DFT results

| Compound | Space group | Method | Volume [Å³ per atom] | measured |
|---|---|---|---|---|
| rubidium gold selenide (RbAu3Se2) | P-3m1 | rev-vdW-DF2 | 28.4 | volume = 28.17 Å³/atom (diffraction) |
| GeV2O6 | P-1 | r2SCAN+U | 10.3 | - |
| indium gallium aluminum oxide (InGa2AlO6) | C2/c | HSE06 | 11.0 | - |
| lead platinum telluride (PbPt2Te3) | P-3m1 | optB86b-vdW | 26.0 | - |
| Cu2ZnGeTe3S | Cm | r2SCANh | 24.7 | - |
| Sc-Mg-Zr compound Sc3Mg2Zr | P4/mmm | r²SCAN | 23.7 | - |
| ZrCu4Ag | F-43m | r²SCAN | 13.9 | - |
| Sr-Au-Zn compound Sr2Au5Zn5 | Pmmm | r²SCAN | 19.7 | - |
| Al4C2SeS | I-4 | HSE06 | 15.8 | - |
| La2In3Sn3 | Pmmm | r²SCAN | 27.4 | - |
| Dy5As4S | I4/m | r²SCAN | 23.7 | - |
| Ca-Pr-Rh compound Ca2PrRh | Pnma | r²SCAN | 30.3 | - |
| LiTaTeO6 | P-31c | r²SCAN | 10.5 | - |
| Pb2Bi2Se5 | P-3m1 | HSE06+D3 | 27.5 | - |
| Y-Zn compound YZn12 | I4/mmm | r²SCAN | 15.1 | volume = 15.73 Å³/atom (diffraction) |
| Ta2Mo | I4/mmm | r²SCAN | 17.1 | - |
| Lu6TeO12 | R-3 | r²SCAN | 12.9 | - |
| hafnium zinc carbide (Hf2ZnC) | P63/mmc | r²SCAN | 16.3 | - |
| Li2BaPbO4 | I-42m | PBE0 | 14.4 | - |
| AgAsS2 | Pnma | HSE06+D3 | 20.5 | AgAsS2 (R-3): volume = 21.44 Å³/atom (diffraction) |
| SbPO4 | P21/m | r2SCAN+rVV10 | 13.4 | - |
| Sr-Ir-In compound Sr2Ir2In | C2/c | r²SCAN | 24.9 | - |
| Y3CBi | Cmmm | r²SCAN | 24.3 | - |
| ZnCrP2O7 | P-1 | r2SCAN+U | 11.1 | - |